First-principles data

WC gives trigonal PtCu2 [P-3m1] an average DOS within approximately ±0.2 eV of the Fermi level of 0.363 states/eV per atom and a Fermi-surface average of vF of 8.140 10⁵ m/s.

MACE-MPA-0 (machine-learned potential) predicts that orthorhombic TiV2Fe [Immm] has a mean atomic volume of 13.2 Å³/atom.

HSE gives melilite-type Sr2MnGe2OS6 (FM state) (remark: doubtful: it includes the strain energy of another functional's geometry) an E_f of -1.42 eV atom⁻¹.

LDA predicts that tetragonal BaMg2P2 [I4/mmm] (remark: doubtful: it includes the strain energy of another functional's geometry) has an E_f of -0.94 eV atom⁻¹.

SG4 gives rhombohedral Cd6HgS7 [R3m] (remark: doubtful: it includes the strain energy of another functional's geometry) an E_f of -0.49 eV atom⁻¹.

v2-sregTM gives tetragonal Cu5Zn2Ga [I4/mmm] (+3.6% [110] uniaxial strain, lateral dimensions fixed) an average DOS within approximately ±0.2 eV of the Fermi level of 0.291 states/eV per atom.

LDA gives orthorhombic ordered Mg0.25Hg0.75Se0.5Te0.5 [Cmmm] an average DOS within approximately ±0.2 eV of the Fermi level of 0.389 states/eV per atom.

optB88-vdW gives triclinic C6H10Cl4N4Pt [P-1] (under 2 GPa) a me* of 2.38 mₑ.

GGA-PBEsol predicts that VAu6Li [P4/mmm] has a mass density of 15.58 g/cm^3, a mean NN distance of 2.856 Å, a lattice parameter a of 4.048 Å, a lattice constant c of 8.062 Å and an average Li-site bond length (12 nearest neighbors) of 2.857 Å.

CHGNet 0.3.0 (machine-learned potential) predicts that rhombohedral UCo3 [R-3m] ((0001) biaxial strain, ε = +1.5%) has a mean atomic volume of 13.6 Å³/atom.

r²SCAN gives TiNbMoCu [Pmmm] (+1% biaxial strain in the (001) plane) an average DOS within approximately ±0.4 eV of the Fermi level of 0.844 states/eV per atom, an elastic strain energy of 2.281 meV per atom and an avg. in-plane stress (+ = tension) of 2.490 GPa.

vdW-DF3-opt1 gives Zr2PdNi3In2 [P-4m2] a mean atomic volume of 15.8 Å³/atom.

PET-OMat-S (machine-learned potential) gives tetragonal Nb5WCo4 [P4/mmm] (remark: doubtful: it relaxed to a cell whose proportions differ from the given one's by over 8%) a B0 of 176 GPa.

HSE predicts that trigonal CsMgBiCl6 [P312] (under 3 GPa) has a calculated direct gap Eg,dir of 4.872 eV and a median energy of optical transitions of 10.30 eV.

SevenNet-0 (machine-learned potential) predicts that rhombohedral W7Rh6 [R-3m] has a wavenumber of the lowest-lying optical phonon at the Brillouin zone centre (negative if imaginary) of 34.54 cm⁻¹.

PET-MAD-S 1.6 (machine-learned potential) predicts that tetragonal U3Si has a mean atomic volume of 18.7 Å³/atom. In the lab, it shows a volume of 19.77 Å³/atom (diffraction).